r2SCAN gives trigonal Mg3Br5F (space group P31m) a magnetization M of 0.0 μB per atom.

HSE06 gives zinc-blende GaN a computed band gap E_g of 3.0 eV. When GaN (F-43m) is measured, the band gap is 3.3 eV (zincblende, extrapolated to 0 K).

r2SCAN predicts that trigonal Ba3CdNb2O9 (space group P-3m1) has an electronic contribution to the dielectric constant of 4.62, a minimum optical phonon frequency at q = 0 of 69 cm^-1, a highest Γ-point phonon frequency including LO–TO splitting of 817 cm^-1 and a mean polar phonon frequency of 97 cm^-1.

r2SCAN predicts that CaNH (space group R3m) has a piezoelectric d coefficient for hydrostatic loading of 8.3 pC/N, a minimum principal strain per unit electric field along the polar axis of 0.7 pC/N, a maximum shear-mode piezoelectric charge coefficient of 36.5 pC/N and a maximum thickness-shear electromechanical coupling coefficient k² of 18.3 %.

r2SCAN predicts that Na2(N3)Cl (space group R-3m) has an ω_max(Γ) without LO-TO splitting of 2198 cm^-1, a position of the strongest Raman peak between 120 and 400 cm⁻¹ of 164 cm^-1, a Raman efficiency of the most intense line between 120 and 400 cm⁻¹ of 60.6 10⁻⁹ per cm and steradian, a total Raman dS/dΩ (non-LO modes, 120–400 cm⁻¹) of 66.3 10⁻⁹ per cm and steradian and an area of the most intense Raman band in the 120–400 cm⁻¹ range as a percentage of the full-spectrum area of 9 %.

HSE06 predicts that beta-LiAsSe2 has a magnetization M of 0.0 μB per atom.

r2SCAN predicts that orthorhombic BaMgPt (space group Pnma) (wavelength: 633, thickness: 10) has a chroma √(a*² + b*²) of 18, an integrated solar absorptance A_sol of an optically flat surface of 43 %, a daylight transmittance at a film thickness of 10 nm of 41 %, a width of the photon-energy range with indefinite permittivity of 0.00 eV and a 633 nm reflectivity contrast between light polarizations of 4 points.

r2SCAN gives B20 RhGe (space group P213) a mean atomic volume of 15 Å³/atom. In the lab, RhGe (Pnma) shows a volume of 15.01 Å³/atom (diffraction).